At the DFT (r2SCAN) level, Sn3SiO8 [P3] shows a volume per atom of 21.6 Å³/atom.
According to hybrid DFT (HSE06), BiPbAsO₅ [P1̄, no. 2] has a volume per atom of 16.8 Å³/atom.
According to GFN1-xTB (tight binding), Al₃PAs₂ [C2/m, no. 12] has a volume per atom of 16.7 Å³/atom.
According to DFT-PBEsol, Ca3Al2Si2 [Immm] has a volume per atom of 23.8 Å³/atom. As measured, Ca3Al2Si2 (Immm) has a volume of 23.85 Å³/atom (diffraction).
According to DFT-PBEsol, In₄SbAs₃Sn₄S₄ [R3m, no. 160] has a volume per atom of 27.3 Å³/atom.
At the r2SCAN+D3(BJ)-ATM+SOC level, copper aluminum germanide (CuAlGe) [F4̄3m, no. 216] shows a volume per atom of 15.6 Å³/atom.
According to DFT-PBEsol, hafnium cobalt silicide (HfCoSi₃) [Cmmm, no. 65] has a volume per atom of 14.5 Å³/atom.
At the DFT (r2SCAN) level, Al₄PtNiCo₆Ir₄ [Fmmm, no. 69] (remark: doubtful) shows a volume per atom of 12.8 Å³/atom.